C5H5NO3 (Pnma): calculated and measured properties

Volume: calculated: r2SCAN+D3(BJ) 9.53 Å³/atom; SevenNet-0+D3(BJ) (machine-learned potential) 9.59 Å³/atom; rVV10 9.617 Å³/atom | experiment: 10.29 Å³/atom (293 K, diffraction)